Computed values

According to WC, ordered HfNiGe₀.₅Si₁.₅ (space group Pm, No. 6) has a calculated bandgap energy of 0.00 eV.
At the mBJ level, LiBPbO₄ (space group I4̄, No. 82) shows a hole eff. mass (directional harmonic avg.) of 3.193 m_0.
According to SevenNet-0 (machine-learned potential), InFeO3 (space group Pm-3m) has an incompressibility of 124 GPa.
At the PBE0@PBE level, tetragonal germanium disulfide (space group I4̄2d, No. 122) (biaxial ε_∥ = -1%, (110) plane) shows a calculated bandgap energy of 4.12 eV. In experiments on unstrained GeS2 (phase not stated), the band gap is 3.4 eV.
At the GGA-PBEsol level, wurtzite aluminum phosphide (uniaxially strained by +2% along [112̄0]) shows a strain energy per atom of 3.021 meV per atom and a uniaxial stress σ (positive in tension) of 2.352 GPa.
According to SevenNet-0 (machine-learned potential), Pb₂SnTiO₆ (space group Amm2, No. 38) has a heat of formation of -1.88 eV per atom.
According to WC, SnO₂ (tin dioxide) (space group P3₂21, No. 154) has a calculated lowest direct band-gap energy E_dir of 1.765 eV. Experimentally, SnO2 (rutile, P42/mnm) has a band gap of 3.8 eV (powder, UV-vis-NIR diffuse reflectance).
According to HSE06@PBE, a nanosheet of ordered MoSe₀.₅S₁.₅ (uniaxially strained by -1.2% along a shortest lattice vector) has a calculated bandgap energy of 2.32 eV.
At the AM05 level, CaCoNiSb2 (space group I-4m2) shows a volume per atom of 19.8 Å³/atom.
According to rigid-ion Morse (force field), ordered Sn₀.₂₅Ge₀.₂₅Si₀.₅O₂ (space group Pm, No. 6) (biaxial ε_∥ = -0.75%, (100) plane) has a volume per atom of 9.4 Å³/atom.
According to LDA, Fe₄Co₃Pd (space group Im3̄m, No. 229) (applied [001]–[110] shear of +1.2%) has a density of states within about 0.2 eV of the Fermi energy of 1.110 states/eV per atom, a spin polarisation of the electronic states near the Fermi level of -72.62 %, a maximum local spin moment of 2.692 μB, a strain energy per atom of 0.693 meV per atom and a shear stress component of 1.690 GPa.
At the PET-MAD-S 1.6 (machine-learned potential) level, BaPd₂CSe (space group P4mm, No. 99) shows a volume per atom of 19.9 Å³/atom.
At the HSE06@PBE level, ZrGeO₄ (zirconium germanate) (space group Cmmm, No. 65) shows a calculated bandgap energy of 3.33 eV.
According to B3LYP, cubic BaTiO3 (space group Pm-3m) (-2% biaxial strain in the (001) plane) has a calculated lowest direct band-gap energy E_dir of 3.452 eV. When unstrained BaTiO3 (Pm-3m) is measured, the band gap is 3.41 eV (thermal gap from high-temperature equilibrium conductivity (above 600 C), conductivity minimum vs PO2).
At the LDA level, CdZnGe (space group P6̄m2, No. 187) (external pressure of 8 GPa) shows a volume per atom of 16.5 Å³/atom.
At the GGA-PBEsol level, CoNi3 (space group R-3m) shows a volume per atom of 10.4 Å³/atom.
At the WC level, ordered Hf₀.₅Ti₀.₅N (space group P4/mmm, No. 123) shows a calculated bandgap energy of 0.00 eV.
At the vdW-DF level, AuPd (space group P6₃/mmc, No. 194) (remark: doubtful: it includes the strain energy of another functional's geometry) shows a heat of formation of 0.43 eV per atom.
According to vdW-DF2, Mn3SnC (space group Pm-3m) has a magnetic moment of 0.61 Bohr magnetons per atom. In experiments on Mn3SnC (Pm-3m), the saturation moment per atom is 0.42 μB (perovskite, ferromagnetic, per Mn atom).
At the HSE06@PBE level, ordered Zn₀.₅Cd₀.₅CO₃ (space group R3̄, No. 148) shows a calculated bandgap energy of 4.93 eV.
According to GGA-PBE, a sheet of InSb3Se2Te4 has a heat of formation of -0.22 eV per atom.
According to GGA-PBEsol, Ta₂B (ditantalum boride) (space group I4/mcm, No. 140) has a density of states within about 0.2 eV of the Fermi energy of 0.465 states/eV per atom.
According to RPBE, W₂Ru₃ (space group R3̄m, No. 166) has a density of states within about 0.2 eV of the Fermi energy of 1.216 states/eV per atom.
According to LDA, MnSnCl₆ (space group R3, No. 146) has a calculated bandgap energy of 0.75 eV.
At the GGA-PBE level, In3B2PSb4 (space group R3m) shows a heat of formation of 0.27 eV per atom.
At the optB86b-vdW level, ScInO₃ (space group R32, No. 155) (biaxial ε_∥ = +3%, (0001) plane) shows an average electron effective mass of 0.34 m_0.
At the revPBE level, NbCo₂ (space group Fd3̄m, No. 227) (biaxial ε_∥ = +0.5%, (111) plane) shows a density of states within about 0.2 eV of the Fermi energy of 1.575 states/eV per atom.
At the vdW-DF-cx level, Zr2CN (space group P4/mmm) shows a softest optical mode frequency at q = 0 (negative if unstable) of 218.6 cm⁻¹.
At the GGA-PBE level, Co₄TiAl₃ (space group Im3̄m, No. 229) shows a volume per atom of 12.0 Å³/atom.
At the GGA-PBEsol level, CuAlTi2O6 (space group R3) (-1.5% biaxial strain in the (0001) plane) shows a strain energy per atom of 6.043 meV per atom and a ⟨σ_∥⟩ (tension positive) of -6.703 GPa.
According to rev-vdW-DF2, GeF₂ (germanium difluoride) (space group P2₁2₁2₁, No. 19) (biaxial ε_∥ = +0.5%, (100) plane) has an average electron effective mass of 1.18 m_0.
At the GGA-PBEsol level, Ag₃In (space group I4/mmm, No. 139) (external pressure of 6 GPa) shows a density of states within about 0.2 eV of the Fermi energy of 0.280 states/eV per atom and a mean magnitude of the group velocity on the Fermi surface of 12.84 10⁵ m/s.